Calculated properties

[DFT-PBEsol] monoclinic NiCuAl2 [No. 8]: density of states N(E) averaged over approximately E_F ± 0.4 eV = 0.534 states/eV per atom
[hybrid DFT (HSE06)] TiTaAl4 [I-4m2], Cd substituting for Al (next to 8 Al and 4 Ti), 1 in 16: density of states N(E) averaged over approximately E_F ± 0.4 eV = 0.380 states/eV per atom
[DFT (LDA)] tetragonal ScTiNi2 [No. 123], platinum substituting for nickel, 25% Pt doping: density of states N(E) averaged over approximately E_F ± 0.4 eV = 0.954 states/eV per atom
[DFT-PBEsol] tetragonal FePd5Au2 [No. 139], chromium substituting for iron, 1-in-4 replacement: density of states N(E) averaged over approximately E_F ± 0.4 eV = 1.061 states/eV per atom, spin polarization P close to the Fermi level = -15.27 %, maximum local spin moment = 3.393 Bohr magnetons
[DFT (r2SCAN)] rhombohedral Rh3Cu5 [No. 166], neutral copper-site vacancy (site 3 of 3), 32-site supercell: density of states N(E) averaged over approximately E_F ± 0.4 eV = 0.912 states/eV per atom
[DFT-PBEsol] monoclinic Ti2Mo6CN3 [No. 5], oxygen substituting for nitrogen (next to 6 Mo), 1-in-9 replacement: density of states N(E) averaged over approximately E_F ± 0.4 eV = 0.492 states/eV per atom
[AM05] Zr5Ti3N8 [P4/mmm]: density of states N(E) averaged over approximately E_F ± 0.4 eV = 0.384 states/eV per atom
[hybrid DFT (HSE06)] tetragonal CaIr2Ge2 [No. 139], neutral calcium-site vacancy, 25-site supercell: density of states N(E) averaged over approximately E_F ± 0.4 eV = 0.262 states/eV per atom
[BEEF-vdW] La8GeSe7 [I4/mmm]: density of states N(E) averaged over approximately E_F ± 0.4 eV = 0.650 states/eV per atom
[DFT-PBEsol] rhombohedral Au3In3Sb [No. 148], tin substituting for indium, 1-in-12 replacement: density of states N(E) averaged over approximately E_F ± 0.4 eV = 0.374 states/eV per atom
[DFT (LDA)] tetragonal Rh2CoAl4 [No. 123], silver substituting for rhodium (site 1 of 2), 1-in-8 replacement: density of states N(E) averaged over approximately E_F ± 0.4 eV = 0.494 states/eV per atom
[r2SCAN+D3(BJ)] triclinic PtInF6 [No. 2], neutral platinum-site vacancy, 32-site supercell: density of states N(E) averaged over approximately E_F ± 0.4 eV = 0.000 states/eV per atom
[mBEEF] triclinic Hf4TaSSe9 [No. 1], neutral antisite tantalum on the hafnium sublattice (site 3 of 4), 30-site supercell: density of states N(E) averaged over approximately E_F ± 0.4 eV = 0.225 states/eV per atom
[AM05] Ba2Au6SiGe [P4mm]: density of states N(E) averaged over approximately E_F ± 0.4 eV = 0.415 states/eV per atom
[DFT-PBEsol] orthorhombic Ba4Zn3Ge [No. 25]: density of states N(E) averaged over approximately E_F ± 0.4 eV = 0.859 states/eV per atom
[hybrid DFT (HSE06)] Ba3Au2Zn2P4 [P-3m1], Cu substituting for Zn, 1 in 8: density of states N(E) averaged over approximately E_F ± 0.4 eV = 0.056 states/eV per atom
[DFT-PBEsol] Sc5Co2Au [Fmmm]: density of states N(E) averaged over approximately E_F ± 0.4 eV = 1.029 states/eV per atom
[DFT (r2SCAN)] hexagonal Mn3Sn [No. 194]: density of states N(E) averaged over approximately E_F ± 0.4 eV = 0.743 states/eV per atom, spin polarization P close to the Fermi level = -48.41 %, maximum local spin moment = 3.849 Bohr magnetons; vs expt.: ordered moment 3 μB (for Mn, by neutron diffraction)
[hybrid DFT (HSE06)] monoclinic NaBaTa2O6 [No. 12], sulfur substituting for oxygen (site 2 of 2), 1-in-18 replacement: density of states N(E) averaged over approximately E_F ± 0.4 eV = 0.154 states/eV per atom
[v2-sregTM] cubic MgPdNiIn [No. 216], copper substituting for palladium, 12.5% Cu doping: density of states N(E) averaged over approximately E_F ± 0.4 eV = 0.494 states/eV per atom
[HISS] orthorhombic WAl3 [No. 25], neutral tungsten-site vacancy, 32-site supercell: density of states N(E) averaged over approximately E_F ± 0.4 eV = 0.187 states/eV per atom
[DFT (r2SCAN)] hexagonal SrZnSi [No. 194], neutral carbon interstitial, 24-site supercell (remark: doubtful: the average over energy may be far from the value at the Fermi level itself, and can even change the other way): density of states N(E) averaged over approximately E_F ± 0.4 eV = 0.247 states/eV per atom
[r2SCAN+rVV10] hexagonal Nb5Si3 [No. 193], manganese substituting for silicon, 1-in-12 replacement: density of states N(E) averaged over approximately E_F ± 0.4 eV = 0.663 states/eV per atom
[DFT (r2SCAN)] W2Ir9Ni [P4/mmm], neutral Ir-on-Ni antisite, 48-atom cell: density of states N(E) averaged over approximately E_F ± 0.4 eV = 0.690 states/eV per atom